Calculated properties

| Formula | Symmetry | System | Theory | Volume [Å³ per atom] | observed |
|---|---|---|---|---|---|
| Mg1 O2 Sr1 | P4/mmm, tetragonal | - | r2SCAN | 14.0 | - |
| As1 Ga2 In1 P2 | I-4m2, tetragonal | at a pressure of 2 GPa | PBEsol | 22.1 | - |
| BaCaAu2Ag2 | P-3m1 | at 8 GPa | r2SCAN | 22.7 | - |
| Ca1 Ga1 Si1 | Imma, orthorhombic | - | HSE06 | 19.4 | - |
| Br1 I3 O4 Sc4 | Cm, monoclinic | - | HSE06+D3(BJ) | 20.7 | - |
| Hf2TiNbN4 | P3m1 | - | r²SCAN+rVV10 | 10.8 | - |
| Pt5 Rh1 | P2/m, monoclinic | - | LDA | 14.5 | - |
| V4GaGe | P4/mmm | +1% biaxial strain in the (001) plane | AM05 | 13.5 | - |
| Al1 Na1 Te2 | C2, monoclinic | - | r2SCAN | 46.0 | - |
| Al2 B1 Ga1 P4 | P3m1, trigonal | - | PET-MAD-S 1.6 (machine-learned potential) | 18.2 | - |
| N6 Nb1 Ti5 | P-3m1, trigonal | - | HISS | 9.4 | - |
| Co1 Ga1 Hg1 Ni1 | Pmmm, orthorhombic | - | r2SCAN | 13.5 | - |
| Hg3 Mg1 Se1 Te3 | R3m, rhombohedral | +0.8% (0001) biaxial strain | r²SCAN+D3(BJ)-ATM | 33.4 | - |
| Ga1 Hf4 Rh1 | P4/mmm, tetragonal | - | PET-MAD-S 1.6 (machine-learned potential) | 19.1 | - |
| 2H-WS2 | - | - | rev-vdW-DF2 | 18.0 | volume 17.68 Å³/atom (diffraction) |
| La6Sb3Se2S | C2/m | - | PBEsol | 30.2 | - |